Computed values

Ca2Rh3Al5 (Ibam), (101) surface / r2SCAN / surface energy γ 1.20 J m-2
AlIrO4 (P21/c) / r2SCAN / bulk modulus B 248 GPa
O3RbV(010) surface (Pbcm) / r²SCAN+rVV10 / surface energy γ 0.37 J m-2
BiGaO3 (Pcca), (010) surface / HSE06, as a correction to r²SCAN+rVV10 (remark: about 1.9 eV more on a face of like energy) / ionization energy (HSE06) 5.33 eV / electron affinity χ calculated with HSE06 2.20 eV
AgBHg2S4 (Pmn21) / r2SCAN / crystal density 6.46 g/cc / energy above the convex hull of competing phases 29 meV per atom / atomisation energy per atom 3.00 eV atom⁻¹
O5PSb (C2/c) / PBEsol / mean atomic volume 12.6 Å^3/atom [experiment: volume = 12.35 Å³/atom (diffraction)]
K2SiAs2 (Ibam), (010) surface / RPBE / RPBE molecular adsorption energy of CO2 -0.43 eV
L21 InPt2Sc / r²SCAN+rVV10 / bulk modulus B 165 GPa
Ba2CaO6W (I4/m) / r2SCAN / crystal density 6.66 g/cc / energy above the convex hull of competing phases -69 meV per atom / atomisation energy per atom 6.19 eV atom⁻¹
Na4Rb6Tl13 (Im-3) / r²SCAN+rVV10 / formation enthalpy -0.18 eV atom⁻¹
Al2AsBi (I-42d) / r²SCAN+rVV10 / magnetic moment 0.00 μ_B/atom
Mg2ScO3 (Immm) / r2SCAN / magnetic moment 0.00 μ_B/atom
Sc3CuN (Imma) / HSE06 / calculated Eg 0.00 eV
Bi3In3S8 (R-3m) / r²SCAN+rVV10 / crystal density 5.50 g/cc / energy above the convex hull of competing phases 125 meV per atom / atomisation energy per atom 3.36 eV atom⁻¹ / density of states at the Fermi level 0.22 per eV per atom
wittichenite-type Cu3S3Sb / DD-r²SCANH with spin-orbit coupling / difference between the lowest direct and fundamental band gaps (E_dir − Eg) in DD-r2SCANH 0.18 eV
BaRhIn6 (P4/mmm) / r2SCAN / shear modulus G 27 GPa / elastic modulus 70 GPa
TlEr3Te2 (C2/m) / r²SCAN+rVV10 / mean atomic volume 28.4 Å^3/atom
CaGe2O5 (P-1) / HSE06 / mean atomic volume 11.4 Å^3/atom [experiment: volume = 11.35 Å³/atom (diffraction)]
NaO2Tl (R-3m) / r2SCAN / crystal density 8.03 g/cc / energy above the convex hull of competing phases -152 meV per atom / atomisation energy per atom 3.41 eV atom⁻¹
Cu10Hf7 (Cmce) / r2SCAN / shear modulus G 60 GPa / elastic modulus 158 GPa
Al2Mn (I4/mmm), neutral V_{Mn} center, Mn-rich / r2SCAN / E_f 1.05 eV
monoclinic O2Zr, start: r²SCAN / G0W0@r²SCAN / minimum direct gap from r²SCAN-based G₀W₀ 5.62 eV / energy difference between the lowest direct and fundamental quasiparticle gaps (G₀W₀, r²SCAN starting point) 0.05 eV [experiment: smallest direct gap = 5.3 eV (monoclinic, electron energy loss spectroscopy)]
TiRhGe (Ima2) / r2SCAN / magnetic moment 0.18 μ_B/atom
LiO4Ti2 (P2/m) / r²SCAN+U / bulk modulus B 92 GPa